| formula | space group | case | theory | remark | result | experiment |
|---|---|---|---|---|---|---|
| La$_{2}$Rh | R$\bar{3}$m, no. 166 | - | PBEsol | doubtful: it relaxed to a cell whose proportions differ from the given one's by over 8% | cell volume per atom 29 Å³/atom | - |
| CsAlTe2 | C2/c | - | LC-ωPBE | - | cell volume per atom 41 Å³/atom | - |
| InGa$_{2}$BAs$_{4}$ | R3m, no. 160 | - | r2SCAN+D3(BJ)+SOC | doubtful: it includes the strain energy of another functional's geometry | E$_{form}$ -0.1 eV per atom | - |
| V$_{2}$GeO | R3m, no. 160 | - | HSE06 | doubtful: the cell isn't fully relaxed | lowest ω$_{opt}$(Γ) (< 0 if imaginary) 68.92 cm⁻¹ | - |
| TaVC$_{2}$ | P4/mmm, no. 123 | - | PBEsol+DMFT | - | largest paramagnetic-state d-shell local moment at long times 0.243 μB; instantaneous d-shell moment (maximum over sites) 1.778 μB; quasiparticle mass enhancement 1/Z 1.220 | - |
| InGa4P2As3 | R3m | at 3 GPa | HSE06 | - | cell volume per atom 22 Å³/atom | - |
| Ta$_{2}$AgAl$_{5}$ | P4/mmm, no. 123 | - | EAM (force field) | - | lowest ω$_{opt}$(Γ) (< 0 if imaginary) 60.86 cm⁻¹ | - |
| SiP | C2/m | -1.5% uniaxial strain along [010] | HSE06+D3(BJ) | - | lowest ω$_{opt}$(Γ) (< 0 if imaginary) 100.9 cm⁻¹ | - |
| Ga2Al3As3Sb2 | Imm2 | -1.5% biaxial strain in the (001) plane | r²SCAN | - | strain energy 3.875 meV/atom; direction-averaged in-plane stress σ$_{ip}$ (positive for tension) -1.666 GPa | - |
| LaInSe2 | R3m | - | PBEsol | without LO-TO splitting | highest phonon wavenumber at q = 0 (without LO–TO splitting) 150 cm⁻¹ | - |
| ordered TaTe$_{1.5}$Se$_{0.5}$ | P$\bar{3}$m1, no. 164 | - | r²SCAN | doubtful: it includes the strain energy of another functional's geometry | energy of mixing ΔE$_{mix}$ (reference states: TaSe$_{2}$ and TaTe$_{2}$, both in space group P$\bar{3}$m1) 6.120 meV/atom | - |
| ScSnIO6 | P312 | +2.4% biaxial strain in the (0001) plane, other dimensions held | r²SCAN | - | lowest ω$_{opt}$(Γ) (< 0 if imaginary) -48.51 cm⁻¹; average high-frequency dielectric constant 4.797; isotropically averaged refractive index n(λ → ∞) 2.190 | - |
| CdAl$_{4}$P$_{4}$Te | R3m, no. 160 | ε_[11$\bar{2}$0] = +2%, uniaxial | PBEsol | - | lowest ω$_{opt}$(Γ) (< 0 if imaginary) 27.79 cm⁻¹ | - |
| CsK2Au3Br6 | C2/m | - | r²SCAN | - | E$_{form}$ -1.1 eV per atom | - |
| Zn$_{3}$STe$_{2}$ | Imm2, no. 44 | - | HSE06 | - | computed smallest direct gap 2.044 eV | - |
| Sc$_{2}$NbVSi$_{2}$ | P$\bar{4}$m2, no. 115 | - | HSE06 | doubtful | magnetic moment per atom 0.3 μ_B/atom | - |
| HfPd$_{4}$Au | F$\bar{4}$3m, no. 216 | - | r²SCAN | - | E$_{form}$ -0.4 eV per atom | - |
| WRu2Zn | Fm-3m | - | r2SCAN-L | - | cell volume per atom 14 Å³/atom | - |
| TiPdCu | I4mm | - | r2SCAN+SOC | - | E$_{form}$ -0.5 eV per atom | - |
| TaNbV$_{2}$C$_{3}$ | R3m, no. 160 | - | PET-MAD-S 1.6 (machine-learned potential) | - | cell volume per atom 11 Å³/atom | - |
| Rb$_{2}$Sc$_{2}$F$_{4}$Br$_{3}$Cl | I4mm, no. 107 | ε$_{biax}$ = -1.5% in the (001) plane | MACE-MPA-0 (machine-learned potential) | - | cell volume per atom 25 Å³/atom | - |
| ordered Ga$_{0.25}$Al$_{0.75}$N | P$\bar{4}$3m, no. 215 | ε$_{biax}$ = +1.5% in the (001) plane | r²SCAN | - | cell volume per atom 11 Å³/atom | - |
| NbTiN | P4/nmm, no. 129 | - | vdW-DF3-opt2 | - | cell volume per atom 13 Å³/atom | - |
| Li$_{2}$PbBr$_{4}$ | C2/m, no. 12 | - | PBEsol | - | cell volume per atom 29 Å³/atom | - |
| chalcopyrite ZnSnN$_{2}$ | - | ε_[001] = +2%, uniaxial | PBEsol | - | cell volume per atom 13 Å³/atom | - |
| KSe | P6$_{3}$/mmc, no. 194 | - | PET-OMAD-S (machine-learned potential) | - | E$_{form}$ -0.9 eV per atom | - |
| La2ZnSn | Pmm2 | - | r²SCAN | - | average v$_{F}$ 3.061 10⁵ m/s; polarization-averaged intraband plasma energy 2.933 eV; direction-averaged ρλ 24.47 10⁻¹⁶ Ω m² | - |
| ZrPt$_{4}$Sn | F$\bar{4}$3m, no. 216 | - | MACE-MPA-0 (machine-learned potential) | - | E$_{form}$ -0.6 eV per atom | - |
| Heusler Co$_{2}$MnGa | - | ε_[111] = +3%, uniaxial | HSE06 | doubtful; without LO-TO splitting | highest phonon wavenumber at q = 0 (without LO–TO splitting) 253 cm⁻¹ | Co2MnGa (Fm-3m): highest zone-centre phonon 260 cm⁻¹ (film, room-temperature infrared reflectance and transmittance) |
| TiIrGe | F-43m | - | PET-MAD-S 1.6 (machine-learned potential) | - | E$_{form}$ -0.8 eV per atom | - |
| BaAg$_{2}$S$_{2}$ | I4$_{1}$/amd, no. 141 | - | r²SCAN | without LO-TO splitting | highest phonon wavenumber at q = 0 (without LO–TO splitting) 332 cm⁻¹ | - |
| rhombohedral perovskite KNbO$_{3}$ | - | ε$_{biax}$ = +0.5% in the (10$\bar{1}$0) plane | r²SCAN | - | cell volume per atom 13 Å³/atom | unstrained KNbO3 (P4mm): volume 12.98 Å³/atom (diffraction) |